As measured, GaAsO4 (C2221) has a = 7.059, b = 7.089, c = 7.098 Å (powder X-ray diffraction, on the paper's own axes). As measured, GaAsO4 (hexagonal, P3121) has a density of 4.2 g/cm³. GaAsO4 (gallium arsenate) [C222_1] was studied in HSE06, where its density equals 3.644 g/cm³, its mean distance to the nearest neighbour equals 1.701 Å, its lattice constant a equals 7.230 Å, its lattice constant b equals 7.236 Å, its lattice constant c equals 7.268 Å and its mean distance from the As site to its 4 nearest neighbours equals 1.676 Å.
La3SbTe2 [Immm] was studied in r2SCAN, where its density equals 6.347 g/cm³, its mean distance to the nearest neighbour equals 3.234 Å, its lattice constant a equals 4.609 Å, its lattice constant b equals 6.512 Å, its lattice constant c equals 13.84 Å and its mean distance from the La site to its 6 nearest neighbours equals 3.259 Å.
ZnPtSr2N [P4/mmm] was studied in PBEsol, where its density equals 6.818 g/cm³, its mean distance to the nearest neighbour equals 2.493 Å, its lattice constant a equals 5.350 Å, its lattice constant c equals 3.826 Å and its mean distance from the Pt site to its 2 nearest neighbours equals 1.913 Å.
Within r2SCAN, MoZr2TaP4 [Pmm2] is found to have a density of 7.162 g/cm³, a mean distance to the nearest neighbour of 2.561 Å, a lattice constant a of 3.333 Å, a lattice constant b of 3.399 Å, a lattice constant c of 11.94 Å and a mean distance from the Zr site to its 6 nearest neighbours of 2.640 Å.
Within HSE06, ZnCaO2 [R-3m] is found to have a density of 3.505 g/cm³, a mean distance to the nearest neighbour of 1.910 Å, a lattice constant a of 3.579 Å, a lattice constant c of 17.61 Å and a mean distance from the Ca site to its 6 nearest neighbours of 2.381 Å.
When YNbO4 (C2/c) is measured, the density is 5.52 g/cm³. YNbO4 [P2/c] was studied in r2SCAN, where its density equals 5.565 g/cm³, its mean distance to the nearest neighbour equals 1.969 Å, its lattice constant a equals 5.107 Å, its lattice constant b equals 5.432 Å, its lattice constant c equals 5.314 Å and its β of the conventional cell equals 95.65 °.
Within r2SCAN, CdMg3S4 [R-3m] is found to have a density of 3.553 g/cm³, a mean distance to the nearest neighbour of 2.624 Å, a lattice constant a of 3.726 Å, a lattice constant c of 36.58 Å and a mean distance from the Cd site to its 6 nearest neighbours of 2.702 Å.
Within r2SCAN, Ga2PdRhTi2 [P-6m2] is found to have a density of 8.352 g/cm³, a mean distance to the nearest neighbour of 2.540 Å, a lattice constant a of 4.408 Å, a lattice constant c of 5.251 Å and a mean distance from the Rh site to its 11 nearest neighbours of 2.722 Å.
Within r2SCAN, ZnLiAu4Cd2Ba2 [C222] is found to have a density of 9.162 g/cm³, a mean distance to the nearest neighbour of 2.892 Å, a lattice constant a of 6.289 Å, a lattice constant b of 12.47 Å, a lattice constant c of 6.284 Å and a mean distance from the Li site to its 8 nearest neighbours of 2.997 Å.
As measured, TiGe (orthorhombic, Pmm2) has a density of 5.86 g/cm³. TiGe [Pnma] was studied in r2SCAN, where its density equals 6.275 g/cm³, its mean distance to the nearest neighbour equals 2.569 Å, its lattice constant a equals 6.689 Å, its lattice constant b equals 3.736 Å, its lattice constant c equals 5.104 Å and its mean distance from the Ti site to its 7 nearest neighbours equals 2.682 Å.
WVNbTi [F-43m] ((001) in-plane biaxial strain of +0.75%) was studied in r2SCAN, where its density equals 9.747 g/cm³, its mean distance to the nearest neighbour equals 2.749 Å, its shortest distance from V to its first shell of neighbours equals 2.749 Å, its longest distance from V to its first shell of neighbours equals 2.749 Å and its strain normal to the (001) plane equals -0.833 %.
Within PBEsol, In2NiAgAu2 [C2] is found to have a density of 12.28 g/cm³, a mean distance to the nearest neighbour of 2.642 Å, a lattice constant a of 8.936 Å, a lattice constant b of 5.289 Å, a lattice constant c of 5.286 Å and a β of the conventional cell of 121.2 °.
Measurements on SnRh2Fe (I4/mmm) find a = 4.15, c = 6.912 Å (tetragonally distorted Heusler, 293 K). tetragonal Heusler SnRh2Fe was studied in r2SCAN (remark: not the ground state), where its density equals 10.55 g/cm³, its mean distance to the nearest neighbour equals 2.703 Å, its lattice constant a equals 4.178 Å, its lattice constant c equals 6.862 Å and its mean distance from the Fe site to its 12 nearest neighbours equals 2.787 Å.
Experimentally, ZrO2 (phase not stated) has a density of 6000 kg/m³ (engineering ceramic). Within r2SCAN, ZrO2 [C2/m] is found to have a density of 4.592 g/cm³, a mean distance to the nearest neighbour of 2.006 Å, a lattice constant a of 13.26 Å, a lattice constant b of 3.986 Å, a lattice constant c of 7.058 Å and a β of the conventional cell of 107.2 °.
Within r2SCAN, AlIn4P2N3 [Imm2] is found to have a density of 5.451 g/cm³, a mean distance to the nearest neighbour of 2.174 Å, a lattice constant a of 3.659 Å, a lattice constant b of 18.76 Å, a lattice constant c of 5.238 Å and a mean distance from P to its 4 nearest neighbours of 2.459 Å.
Within r2SCAN, In2AuIr [Pmmm] is found to have a density of 14.07 g/cm³, a mean distance to the nearest neighbour of 2.855 Å, a lattice constant a of 3.102 Å, a lattice constant b of 3.104 Å, a lattice constant c of 7.586 Å and a mean distance from the Au site to its 14 nearest neighbours of 3.141 Å.
Within r2SCAN, HgAg2LaSi [I4mm] is found to have a density of 8.821 g/cm³, a mean distance to the nearest neighbour of 2.717 Å, a lattice constant a of 4.449 Å, a lattice constant c of 11.10 Å and a mean distance from the Ag site to its 4 nearest neighbours of 2.689 Å.
Within HSE06, KNaO6At2 [R3] is found to have a density of 5.856 g/cm³, a mean distance to the nearest neighbour of 2.075 Å, a lattice constant a of 6.020 Å, a lattice constant c of 15.67 Å, a mean distance from K to its 12 nearest neighbours of 3.120 Å and a mean distance from Na to its 12 nearest neighbours of 3.064 Å.
Ti3AsN [P6_3/mmc] was studied in r2SCAN, where its density equals 5.620 g/cm³, its mean distance to the nearest neighbour equals 2.201 Å, its lattice constant a equals 5.615 Å, its lattice constant c equals 5.032 Å and its mean distance from the As site to its 12 nearest neighbours equals 2.901 Å.
Within r2SCAN, AlZn2V [P4/mmm] is found to have a density of 6.313 g/cm³, a mean distance to the nearest neighbour of 2.665 Å, a lattice constant a of 3.769 Å, a lattice constant c of 3.864 Å and a mean distance from the V site to its 12 nearest neighbours of 2.688 Å.
Within r2SCAN, WZr2HfN4 [P2/m] is found to have a density of 10.95 g/cm³, a mean distance to the nearest neighbour of 2.233 Å, a lattice constant a of 5.497 Å, a lattice constant b of 3.188 Å, a lattice constant c of 5.524 Å and a β of the conventional cell of 109.8 °.
CoPdAs [F-43m] was studied in r2SCAN (remark: doubtful: a missing or small moment may come from starting with too little spin, or none), where its density equals 9.015 g/cm³, its mean distance to the nearest neighbour equals 2.431 Å, its lattice constant a equals 5.615 Å and its mean distance from the Co site to its 4 nearest neighbours equals 2.431 Å.
Sn3As4 [I-43d] was studied in r2SCAN, where its density equals 5.605 g/cm³, its mean distance to the nearest neighbour equals 2.649 Å, its lattice constant a equals 9.194 Å and its mean distance from the Sn site to its 8 nearest neighbours equals 3.294 Å.
Within PBEsol, ScAuCs2H6 [Cm] is found to have a density of 3.964 g/cm³, a mean distance to the nearest neighbour of 2.036 Å, a lattice constant a of 8.791 Å, a lattice constant b of 11.43 Å, a lattice constant c of 5.425 Å and a β of the conventional cell of 127.9 °.